First-principles data

Q: What does r²SCAN give for hexagonal Cd3B2Ge3C2 in P-6m2 (at 1.5 GPa)?
A: The density of states within about 0.2 eV of the Fermi level is 0.315 states/eV per atom.

Q: What does PBE+D3(BJ) give for trigonal In3Ga5Te3Se5 in P3m1 (-0.8% biaxial strain in the (11-20) plane)?
A: The energy relative to the unstrained cell is 0.701 meV/atom and the mean in-plane stress, positive in tension is -0.458 GPa.

Task: estimate the SevenNet-l3i5 (machine-learned potential) result for orthorhombic InAlPSb in Pmm2.
Answer: volume 28 Å³ per atom

Q: What does MACE-MPA-0 (machine-learned potential) give for monoclinic Ba2SbVO6 in Pm?
A: The volume is 19 Å³ per atom.

Task: estimate the r²SCAN result for orthorhombic HfMoTi2O8 in Pmmm.
Answer: magnetic moment 0.2 μB per atom

Task: estimate the PBE+D3(BJ) result for rhombohedral BiSbTe3 in R3m (-1.5% biaxial strain in the (0001) plane).
Answer: strain normal to the (0001) plane 1.641 %

Q: What does LDA give for tetragonal CaFCl in P4/nmm (+1.5% biaxial strain in the (001) plane)?
A: The electron effective mass is 0.59 electron masses.

Task: estimate the GGA-PBE result for a sheet of ZnPb2O3.
Answer: electron effective mass 0.46 electron masses

Q: What does MACE-MPA-0 (machine-learned potential) give for orthorhombic HfTa4C5 in Immm (+1% uniaxial strain along [001])?
A: The energy relative to the unstrained cell is 1.875 meV/atom and the uniaxial stress, positive in tension is 5.270 GPa.

Task: estimate the r²SCAN result for cubic CuAu3 in Pm-3m (remark: doubtful).
Answer: density of states within about 0.2 eV of the Fermi level 0.244 states/eV per atom and mean Fermi velocity 9.587 10⁵ m/s

Q: What does GGA-PBE give for monoclinic In3GaN4 in Pm (+0.75% biaxial strain in the (001) plane)?
A: The lattice constant a is 5.701 Å, the lattice constant b is 3.510 Å, the lattice constant c is 6.029 Å, the density is 6.473 g/cm³, the mean distance to the nearest neighbour is 2.081 Å and the shortest distance from N to its first shell of neighbours is 1.981 Å.

Task: estimate the SCAN result for trigonal Ga6NP3Sb2 in P3m1 (on the lattice of Al6NP3Sb2) (remark: doubtful).
Answer: density of states within about 0.4 eV of the Fermi level 0.070 states/eV per atom

Task: estimate the r2SCAN+rVV10 result for zinc-blende GaN in F-43m.
Answer: shear modulus (Hill average) 112.1 GPa and Young's modulus (Hill average) 283.5 GPa
In the lab, GaN (F-43m) shows a Young's modulus of 293 GPa (film, Berkovich nanoindentation). In the lab, GaN (P63mc) shows a shear modulus of 123 GPa (isotropic average of measured elastic constants).

Task: estimate the r²SCAN result for B2 LiMg in Pm-3m.
Answer: density of states within about 0.2 eV of the Fermi level 0.384 states/eV per atom and mean Fermi velocity 9.639 10⁵ m/s

Task: estimate the GGA-PBE result for hexagonal LaRu3Si2 in P6/mmm (at 4 GPa).
Answer: lowest optical phonon at the zone centre (negative if imaginary) 37.44 cm⁻¹

Task: estimate the SevenNet-l3i5 (machine-learned potential) result for orthorhombic Co3PtSi8 in Cmmm.
Answer: shear modulus (Hill average) 32.24 GPa and Young's modulus (Hill average) 90.73 GPa

Task: estimate the PET-MAD-S 1.6 (machine-learned potential) result for HgBiO2 in P4mm (at 2 GPa).
Answer: volume 17 Å³ per atom

Q: What does GGA-PBE give for rhombohedral BiRuFe2O6 in R3 (+1.8% shear strain between [0001] and [1-100])?
A: The magnetic moment is 0.1 μB per atom.

Q: What does r²SCAN give for A15 Cr3Ge (+2% biaxial strain in the (001) plane)?
A: The density of states within about 0.2 eV of the Fermi level is 0.777 states/eV per atom.

Q: What does WC give for tetragonal Ta2CN in P4/nmm?
A: The theoretical band gap is 0.0 eV.

Q: What does GLLB-SC give for monoclinic ZrWO5 in Pm (+2% biaxial strain in the (001) plane)?
A: The hole mass (harmonic mean over directions) is 2.706 m_e.

Q: What does B3LYP give for cubic HfSiO4 in F-43m?
A: The theoretical band gap is 6.6 eV.
In experiments on HfSiO4 (amorphous), the band gap is 6.0 eV.

Q: What does PET-OMAD-S (machine-learned potential) give for tetragonal CsKBrI in P4mm?
A: The formation energy is -1.7 eV per atom.

Q: What does HSE06+D3(BJ) give for rhombohedral CdZnGe2O6 in R3?
A: The theoretical smallest direct gap is 3.506 eV.